Calculations on CrMnAl (I4mm) with r2SCAN yield a cell volume per atom of 11.8 Å^3/atom.
Calculations on LuOF (Pnma, #62) with PBEsol yield a Hill shear modulus of 56.30 GPa, a Hill-averaged Young's modulus of 146.4 GPa, a ν (Hill average) of 0.300, a v$_L$ (polycrystal) of 4.665 km/s and an aggregate shear-wave velocity V$_S$ of 2.492 km/s.
With r2SCAN, we obtain for In$_2$Se (P-3m1, #164) a lowest zone-center optical phonon frequency (negative if imaginary) of 81.07 cm^-1.
With r2SCAN, we obtain for La$_2$Ni$_2$GeAs (P-6m2, #187) a theoretical bandgap of 0.00 eV.
Calculations on SrCd2Ge2 (I4/mmm) with PBEsol (remark: doubtful) yield a basal-plane ρ$_e$-ph at 300 K of 55.51 μΩ·cm, a ρ$_{ph}$(300 K) along c of 35.24 μΩ·cm, a λ of 0.974 and an electron MFP at 300 K of 4.625 nm.
Calculations on ZnO (P6$_3$mc, #186) with Tersoff (force field) yield a lowest zone-center optical phonon frequency (negative if imaginary) of 34.45 cm^-1.
Calculations on Na2AlInH8 (Amm2) with PBEsol+D3(BJ) yield a CBM effective mass of 0.66 mₑ.
Calculations on TiPtNiZn (I-4m2, #119) (ε_[100] = -0.75%, uniaxial) with LDA (remark: doubtful: the average over energy may be far from the value at the Fermi level itself, and can even change the other way) yield an electronic DOS in a window of about ±0.2 eV centered on the Fermi energy of 0.684 states/eV per atom.
Calculations on Cu$_2$AgZn (P4/mmm, #123) with AM05 yield a cell volume per atom of 13.2 Å^3/atom.
Calculations on CdGaAlSTe$_2$Se (P1, #1) with r2SCAN yield a formation energy of -0.71 eV per atom.
With PBEsol, we obtain for Ta8Hg (I4/mmm) a cell volume per atom of 17.9 Å^3/atom.
Calculations on MgHf$_2$Zr (P4mm, #99) with PBEsol yield an elastic stiffness c13 of 63.08 GPa, an elastic stiffness c33 of 91.56 GPa, an elastic stiffness c44 of 61.45 GPa, a direction-averaged ω$_p$ of 3.996 eV, a Drude plasma frequency for light polarized in the basal plane of 4.168 eV and an intraband plasma frequency ω$_p$ (E ∥ c) of 3.627 eV.
Calculations on CsScSeTe (R3m, #160) with r2SCAN yield a theoretical smallest valence-to-conduction band gap at the same k-point of 1.628 eV.
With SG4, we obtain for Cs$_2$K$_2$OAt$_2$ (I4/mmm, #139) an incompressibility of 9 GPa.
With PET-MAD-S 1.6 (machine-learned potential), we obtain for SrZn$_2$F$_6$ (P-31m, #162) (ε_[1-100] = +1%, uniaxial) an E(ε) − E(0) of 0.265 meV per atom and an applied uniaxial stress (σ > 0 for tension) of 0.604 GPa.
With r2SCAN+SOC, we obtain for V$_2$Ir$_3$In (P4/mmm, #123) a cell volume per atom of 14.7 Å^3/atom.
Calculations on Rb$_2$HOBr (P2$_1$/m, #11) (+1% [001] uniaxial strain, lateral dimensions fixed) with PBEsol (remark: without LO-TO splitting) yield a maximum zone-center phonon frequency (no LO-TO splitting) of 3640 cm^-1.
Calculations on 1T-VS$_2$ (+2.4% [11-20] uniaxial strain, lateral dimensions fixed) with LDA yield an electronic DOS in a window of about ±0.2 eV centered on the Fermi energy of 0.704 states/eV per atom, a Fermi velocity averaged over the Fermi surface of 3.309 10⁵ m/s, a largest atomic spin magnetic moment of 0.000 μ_B and a degree of spin polarisation around E$_F$ of 3.76 %.
Calculations on Sr2SnI6 (C2/m) (+3% biaxial strain in the (001) plane, other dimensions held) with HSE06+D3(BJ) yield a lowest zone-center optical phonon frequency (negative if imaginary) of 17.23 cm^-1.
Calculations on Ba3Lu4O9 (R-3) with MACE-MPA-0 (machine-learned potential) yield an incompressibility of 112 GPa.
Calculations on Ba$_3$Sr$_3$As$_2$PBr$_3$ (Cm, #8) (+3.6% (010) biaxial strain, out-of-plane dimension fixed) with PBEsol yield a static k value of 17.2.
With PET-OMat-S (machine-learned potential), we obtain for Ge$_5$SSe$_3$Te (R3m, #160) a lowest zone-center optical phonon frequency (negative if imaginary) of 34.51 cm^-1.
Calculations on Ga4AlPAs4 (R3m) with LDA yield a cell volume per atom of 21.7 Å^3/atom.
Calculations on LuPd$_4$In (F-43m, #216) (at the lattice parameters of LuCu$_4$In) with AM05 yield an electronic DOS in a window of about ±0.2 eV centered on the Fermi energy of 0.495 states/eV per atom.
Calculations on ZrNb$_5$N$_6$ (R32, #155) with r2SCAN yield a ρ(300 K) of 29.2 μΩ·cm.
Measurements on unstrained GaAs (F-43m) find a highest zone-centre phonon of 269.1 cm⁻¹ (polycrystal, 295 K, micro-Raman). With r2SCAN, we obtain for ZB GaAs (+3.6% [111] uniaxial strain, lateral dimensions fixed) (remark: without LO-TO splitting) a maximum zone-center phonon frequency (no LO-TO splitting) of 258 cm^-1.
With AM05, we obtain for Cd$_6$ZnS$_7$ (R3m, #160) (remark: doubtful: it includes the strain energy of another functional's geometry) a formation energy of -0.59 eV per atom.
Calculations on Y2Ir2Cu (Immm) with MACE-MPA-0 (machine-learned potential) (remark: without LO-TO splitting) yield a maximum zone-center phonon frequency (no LO-TO splitting) of 193 cm^-1.
Calculations on monoclinic Ba6STeSe4 (C2/m) with HSEsol yield a theoretical bandgap of 2.60 eV.
With BEEF-vdW, we obtain for Be$_3$ZnS$_3$Se (R3m, #160) a cell volume per atom of 16.7 Å^3/atom.
With HSE06, we obtain for Y$_3$CuSnS$_7$ (P6$_3$, #173) a theoretical bandgap of 2.60 eV.
With LDA, we obtain for Ba$_3$Sr$_3$S$_2$Se$_4$ (C2, #5) a formation energy of -2.15 eV per atom.